Simulation summary

| compound | space group | case | expt. | method | remark | atomic volume [A^3/atom] |
|---|---|---|---|---|---|---|
| Pr3Ni2Ga2 | Pbcm | - | - | PBE | - | 22 |
| YIn5N6 | P2/m | - | - | PBEsol | - | 13 |
| WMo3Te8 | Pm | - | - | PBE+D3(BJ) | - | 24 |
| La2NiSiS6 | P4/mmm | at a pressure of 15 GPa | - | PBEsol | - | 16 |
| ordered CdSe0.5Te0.5 | R-3m | - | - | PET-OMat-S (machine-learned potential) | - | 26 |
| Zr2Ti2Pt3Si5 | C2 | - | - | r²SCAN | - | 16 |
| ordered Ge0.5Sn2.5N4 | F-43m | - | - | PBEsol | - | 13 |
| BiPd | R-3m | - | BiPd (P63/mmc): volume = 22.04 Å³/atom (diffraction) | PBE | - | 23 |
| TiMo2 | Fmmm | +1.5% (010) biaxial strain | - | EAM (force field) | - | 16 |
| Ru2SnSeS2 | Pc | -1% (010) biaxial strain | - | SevenNet-0+D3(BJ) (machine-learned potential) | - | 17 |
| ScB5P6 | Amm2 | - | - | PBE+D3(BJ) | - | 16 |
| MgTe | F-43m | - | MgTe (P63mc): volume = 33.00 Å³/atom (diffraction) | PBEsol | doubtful | 33 |
| LiHgSn | P63/mmc | - | - | PBE | - | 23 |
| Ti7C3N4 | R3m | +0.75% biaxial strain in the (11-20) plane | - | PET-MAD-S 1.6 (machine-learned potential) | - | 10 |
| TiNb3Ru8Al4 | R-3m | - | - | PET-OMat-S (machine-learned potential) | - | 15 |
| RuSi2 | Fm-3m | - | - | PBE | - | 15 |
| Pb2SnTiO6 | P4/mmm | - | - | SevenNet-0 (machine-learned potential) | - | 13 |
| LiCrC2O6 | R32 | - | - | PBE | - | 10 |
| SnCSi2S8 | P3m1 | - | - | PBEsol | - | 41 |
| ordered Ta0.75Nb0.25Co2 | R3m | - | - | PBE | - | 13 |
| Ge2SSe | Pmm2 | - | - | vdW-DF-C09 | - | 22 |
| CSi3 | P3m1 | +2.4% (0001) biaxial strain | - | MACE-MPA-0 (machine-learned potential) | - | 15 |
| AlB3N4 | Imm2 | - | - | r2SCAN+D3(BJ) | - | 10 |
| ScGe2TaO6 | Fm-3m | - | - | TPSS | - | 13 |